ordered Sr₂AsBr₀.₅I₀.₅ (R-3m); r2SCAN0+SOC; calculated lowest direct band-gap energy E_dir: 3.021 eV
ordered K₀.₅Rb₀.₅Au (P4/mmm); PBE0; calculated lowest direct band-gap energy E_dir: 2.488 eV
FrCdCl₃ (Pm-3m); SG4; calculated lowest direct band-gap energy E_dir: 2.153 eV
LiAsF6 (Fm-3m), on the lattice of LiPF6; GGA-PBEsol; calculated lowest direct band-gap energy E_dir: 5.471 eV
Ba2CaSe3 (P-3m1), on the lattice of Ba2CaS3; GLLB-SC; calculated lowest direct band-gap energy E_dir: 3.743 eV
MgCd2S3 (P3m1); HSE06; calculated lowest direct band-gap energy E_dir: 2.556 eV
Cd3Zn2Te5 (I-4m2); B1WC; calculated lowest direct band-gap energy E_dir: 1.580 eV; vs measured: Zn0.40Cd0.60Te (alloy, F-43m): band gap 1.84 eV (film, 4.5 K, exciton photoluminescence plus binding energy)
strontium zinc oxide (R-3m), under biaxial strain of +1.2% in the (0001) plane; r2SCAN+D4; calculated lowest direct band-gap energy E_dir: 3.323 eV; vs measured: SrZnO2 (Pnma): band gap 3.95 eV (nanostructure, optical absorption edge)
MgHg6Te7 (R3m), +1.6% uniaxial strain along [0001], other dimensions held; HISS; calculated lowest direct band-gap energy E_dir: 0.435 eV; E(ε) − E(0): 2.012 meV atom⁻¹; uniaxial stress σ (positive in tension): 1.163 GPa
Ga₃PAs₂ (P3m1); HSE06; calculated lowest direct band-gap energy E_dir: 1.690 eV
Mg3Zn3S5Se (P3m1); r²SCAN; calculated lowest direct band-gap energy E_dir: 2.391 eV
AlSiCN (P3m1); SCAN; calculated lowest direct band-gap energy E_dir: 4.825 eV